DFT results

1. elemental silicon (Si): WC theoretical energy gap 0.48 eV; vs expt.: band gap = 1.12 eV (diamond cubic, 300 K, absorptance spectroscopy with Tauc analysis)
2. orthorhombic Fe3Co2Ni7 (space group #47), -1% equibiaxial strain in (001): DFT-PBE theoretical energy gap 0.00 eV
3. monoclinic PtSn2Nb2S10 (space group #8), [001], [010] shear strain component = +3%: DFT-PBEsol (remark: doubtful: the gap is so narrow that the bands may be crossed or inverted) theoretical energy gap 0.13 eV
4. wurtzite SiGe (space group P63mc): GW (G0W0@PBE) theoretical energy gap 0.92 eV; vs expt.: Si0.5Ge0.5 (alloy, amorphous): optical gap = 1.45 eV (film, hydrogenated a-Si,Ge:H, about 50 at.% Ge, glow discharge, Tauc plot)
5. hexagonal Mo3C2 (space group #194): AM05 theoretical energy gap 0.00 eV; vs expt.: band gap = 0 eV (complex hexagonal, a metal, no gap)
6. orthorhombic TiSO5 (space group #62), external pressure of 3 GPa: DFT-PBEsol theoretical energy gap 2.23 eV
7. monoclinic Mg2HgZnS4 (space group #8): PBE+D3 theoretical energy gap 1.68 eV
8. tetragonal ordered Pt3Ga0.5Al0.5 (space group #123), external pressure of 1.5 GPa: DFT-r2SCAN theoretical energy gap 0.00 eV
9. heazlewoodite (trinickel disulphide), -0.8% uniaxial strain parallel to [11-20]: DFT-PBEsol theoretical energy gap 0.00 eV; vs expt.: unstrained Ni3S2 (R32): band gap = 0 eV (a metal, no gap)
10. orthorhombic B3P2Sb (space group #36): DFT-HSE06 theoretical energy gap 1.16 eV
11. orthorhombic PbIn2O4 (space group #40): DFT-PBEsol theoretical energy gap 2.39 eV
12. hexagonal InAlO3 (space group #194): GW (G0W0@PBE) theoretical energy gap 3.77 eV
13. orthorhombic TiSi3O8 (space group #42), constrained to the GeSi3O8 lattice: DFT-PBE theoretical energy gap 4.38 eV
14. tetragonal TiTaMo6 (space group #123): rSCAN theoretical energy gap 0.00 eV
15. Sr2Pb2O3S (space group Fmm2), +1.6% biaxial strain in the (001) plane, other dimensions held: DFT-PBEsol theoretical energy gap 0.48 eV
16. K2TaNbO6 (space group P4/mmm): GW (G0W0@PBE) theoretical energy gap 2.69 eV; vs expt.: KTa0.5Nb0.5O3 (alloy): band gap = 3.6 eV
17. rhombohedral Zn2Ga3AlO8 (space group #166), +1.5% (0001) biaxial strain, out-of-plane dimension fixed: HSE06@PBE theoretical energy gap 4.40 eV
18. monoclinic YLuSi2O7 (space group #5), under uniaxial strain of +2.25% in the [010] direction, other dimensions fixed: HSE06@PBE theoretical energy gap 6.62 eV
19. GaBO2S (space group Ima2), +2.4% shear strain between [010] and [001]: DFT-PBE theoretical energy gap 1.16 eV
20. orthorhombic ordered Sn0.2Si0.8C (space group #44), +1% equibiaxial strain in (001): mBJ theoretical energy gap 1.75 eV
21. monoclinic LiCoF4 (space group #14), +1% uniaxial strain parallel to [100]: DFT-PBE (remark: not the ground state) theoretical energy gap 0.19 eV
22. trigonal Na2CoGaO4 (space group #164), external pressure of 20 GPa: DFT (LDA) theoretical energy gap 1.19 eV
23. monoclinic Cd3ZnSSe3 (space group #8), +2% equibiaxial strain in (001): DFT-PBE theoretical energy gap 0.49 eV
24. rhombohedral LuYSc2O6 (space group #155), constrained to the LaYSc2O6 lattice: BLYP theoretical energy gap 3.47 eV